Simulation summary

Task: estimate the r2SCAN result for Li substituting for Cu (next to 8 Cu and 4 Ni) in NiCu3 (P4/mmm) (1 in 24).
Answer: cell parameter a 2.511 Å, lattice constant c 7.061 Å, average distance from the dopant site to its 12 nearest neighbors 2.512 Å and relative change in volume per atom -0.007 %

Q: What does HSE06 give for a mercury-for-indium substitution (9-fold site) in trigonal In5PtY3 (No. 157) (substituted fraction x = 1/15)?
A: The substitutional energy is -0.10 eV.

Task: estimate the HSE06 result for the (010) facet of monoclinic Rh3Ir7 (No. 12) (thickness t = 7.6 Å) (remark: doubtful: it includes the strain energy of another functional's geometry).
Answer: γ_surf 3.30 J/m2

Task: estimate the TM result for a neutral vacancy on the zirconium sublattice (next to 3 Mg, 12 Ni and 1 Zr) in monoclinic Ni8Zr3Mg (No. 8) (36-atom host supercell, chemical potentials taken from the elemental phases) (remark: doubtful: it includes the strain energy of another functional's geometry).
Answer: ΔEf 2.52 eV

Q: What does MACE-MPA-0 (machine-learned potential) give for monoclinic Zn2SrRb2Se3S (No. 8)?
A: The K0 is 20 GPa.

Task: estimate the SevenNet-0 (machine-learned potential) result for an antimony-for-cobalt substitution in B2 cobalt monoaluminide (substituted fraction x = 1/16).
Answer: substitutional energy 2.87 eV

Q: What does r2SCAN+D3(BJ)+SOC give for a neutral indium antisite on the scandium site in orthorhombic InRu3Sc2 (No. 65) (24-atom host supercell, chemical potentials taken from the elemental phases) (remark: doubtful: it includes the strain energy of another functional's geometry)?
A: The ΔEf is 1.12 eV.

Q: What does LDA give for the (11-20) facet of hexagonal copper diselenide (No. 194) (thickness t = 9.5 Å) (remark: doubtful: it includes the strain energy of another functional's geometry)?
A: The γ_surf is 0.51 J/m2.

Q: What does r2SCAN give for the (110) facet of cubic ordered Ta0.5Nb0.5W (No. 225) (thickness t = 4.5 Å)?
A: The workfunction is 4.62 eV.

Q: What does r2SCAN give for a magnesium-for-scandium substitution (8-fold site) in rhombohedral AgPd4Sc3 (No. 166) (substituted fraction x = 1/12)?
A: The cell parameter a is 4.600 Å, the lattice constant c is 22.42 Å, the average distance from the dopant site to its 8 nearest neighbors is 2.772 Å and the relative change in volume per atom is -0.652 %.

Q: What does r2SCAN give for the (11-20) facet of rhombohedral Eu2PBr (No. 166) (thickness t = 6.3 Å)?
A: The electronic density of states near the Fermi level (within about 0.2 eV) is 1.330 states/eV per atom, the degree of spin polarisation around EF is 100 % and the maximum local spin moment is 6.604 μ_B.

Q: What does HSE06 give for orthorhombic Fe2SrOSe2 (No. 59) (remark: not the ground state)?
A: The theoretical largest eigenvalue gap in the neighborhood of the Fermi level is 1.812 eV, the theoretical energy of the lowest unoccupied state relative to the highest occupied state is 1.812 eV and the maximum local spin moment is 3.376 μ_B.
Experiment gives it an ordered moment of 3.5 μB (for Fe, 10 K, neutron powder diffraction).